DFT results

Measurements on CrNbF6 (I4/mmm) find a volume of 16.22 Å³/atom (293 K, diffraction). With r2SCAN+U, we obtain for CrNbF6 (P-1) an average volume per atom of 14.4 Å3/atom.
With r2SCAN, we obtain for Co5S8 (F-43m) a maximum local magnetic moment of 1.66 Bohr magnetons, a magnetization of 0.07 T, an unsigned degree of spin polarisation at EF of 36 % and an E(lowest non-FM order) − E(FM) of 24 meV per magnetic atom.
Calculations on AgBr2 (C2/m) with HSEsol yield an average volume per atom of 33.4 Å3/atom.
With PBE, we obtain for Cr3Ru5As4 (Pm) a formation energy per atom of -0.11 eV atom⁻¹.
With r2SCAN+rVV10, we obtain for CsTlCl₃ (#225) a net magnetization of 0.00 μB per atom.
With r2SCAN+U, we obtain for K₂MnO₃ (#15) a maximum local magnetic moment of 2.63 Bohr magnetons, a magnetization of 0.00 T and an E(lowest non-FM order) − E(FM) of -63 meV per magnetic atom.
With r2SCAN+rVV10, we obtain for NdSbTe (#129) an average volume per atom of 29.8 Å3/atom.
Calculations on SrTaSbO6 (P312) with r2SCAN yield a density ρ of 6.17 g/cm3, an energy relative to the most stable decomposition products of 54 meV per atom and a cohesive energy (E_coh) of 5.89 eV atom⁻¹.
Calculations on CsCu2F6 (I41/amd) with PBE yield a density ρ of 4.42 g/cm3, an energy relative to the most stable decomposition products of -40 meV per atom, a cohesive energy (E_coh) of 3.48 eV atom⁻¹ and a Fermi-level density of states of 0.38 per eV per atom.
Calculations on K4Sb2Br3Cl9 (P-1) with HSEsol yield an average volume per atom of 31.3 Å3/atom.
With HSE06, we obtain for NbIBr3 (P-1) a calculated smallest direct gap of 1.29 eV.
With r2SCAN, we obtain for Ni₃Cu (#221) a formation energy per atom of 0.05 eV atom⁻¹.
Experimentally, RbF (Fm-3m) has a volume of 22.43 Å³/atom (diffraction). With r2SCAN, we obtain for RbF (Pm-3m) an average volume per atom of 19.2 Å3/atom.
With HSE06, we obtain for rutile VO2 (P42/mnm) a net magnetization of 0.33 μB per atom.
With r2SCAN+U, we obtain for Tl₂Fe₂Cr₂O₁₁ (#160) a net magnetization of 0.00 μB per atom.
With r2SCAN, we obtain for Li₂NiGe (#194) a density ρ of 4.09 g/cm3, an energy relative to the most stable decomposition products of 115 meV per atom, a cohesive energy (E_coh) of 3.18 eV atom⁻¹ and a Fermi-level density of states of 0.58 per eV per atom.